[r2SCAN] AsBa4BrTe2 (space group I4/mmm): calculated E_gap = 1.1 eV
[HSE06+D3] carbon dioxide (CO2) (space group Pnma), at 1 GPa (remark: without LO-TO splitting): highest-frequency Γ mode without LO–TO splitting = 2486 cm⁻¹; vs measured: CO2 (alpha-CO2 (cubic), Pa-3): highest zone-centre phonon = 2344 cm⁻¹ (film, 65 K, infrared transmission spectroscopy)